First-principles data

PBEsol run on Si: the Si(001) surface with 1 B, 1 P and 1 H added, and 1 Si removed, structure f967ba finished: E − E_initial = 0.51 eV
r2SCAN+rVV10 run on PdThTe in P4/nmm finished: volumetric mass density = 9.93 g cm⁻³, energy of cohesion = 5.53 eV atom⁻¹, DOS at the Fermi level = 0.439 per eV per atom
r²SCAN run on α-Zn3P2 in P42/nmc finished: E_f = -0.28 eV atom⁻¹ [measured: formation enthalpy = -160 kJ/mol (298 K, thermochemical tables)]
r2SCAN+rVV10 run on YWTc2 in Fm-3m, (100) surface finished: work function Φ = 3.71 eV
r²SCAN run on BeWO4 in I-4 finished: electron effective mass for density of states calculations = 9.52 m₀, effective electron mass m_n* in the direction of lowest mass = 3.03 m₀, electron effective mass in the heaviest direction = 4.09 m₀, vertical energy gap from the conduction band edge to the next band up = 0.66 eV, DOS effective mass m_d* for holes = 10.60 m₀, hole effective mass in the lightest direction = 3.04 m₀
optB86b-vdW run on Li3OCl in P4/nmm finished: volumetric mass density = 1.93 g cm⁻³, decomposition energy (negative if stable) = 152 meV per atom
r²SCAN run on B2 LiAu finished: E_f = -0.54 eV atom⁻¹
r²SCAN run on Sm2Bi4O9 in P2 finished: volumetric mass density = 8.15 g cm⁻³, decomposition energy (negative if stable) = 9 meV per atom
r2SCAN+D4 run on MoBS3 in P-3m1, (0001) surface, another cut finished: surface formation energy = 0.14 J/m2
r²SCAN run on CaAgP3O9 in P-1 finished: self-trapped hole (STH) binding energy = 1.08 eV, self-trapped hole level depth = 2.29 eV
r²SCAN run on ordered Ga0.25Al0.75AsO4 in I-4 finished: E_f = -2.03 eV atom⁻¹
r²SCAN run on Mo2MnB4 in Immm finished: volume = 9.4 Å³/atom
r2SCAN+rVV10 run on BaPt in Pm-3m finished: E_f = -0.76 eV atom⁻¹
r²SCAN run on LaTeF in P63/mmc finished: volumetric mass density = 6.49 g cm⁻³, decomposition energy (negative if stable) = 9 meV per atom, energy of cohesion = 5.42 eV atom⁻¹
DD-r2SCANH with spin-orbit coupling run on Sr2AlNbO6 in Fm-3m finished: E_g^dir − E_g (DD-r2SCANH) = 0.00 eV
HSE06 run on YAgSe2 in P212121 finished: calculated direct band gap = 1.99 eV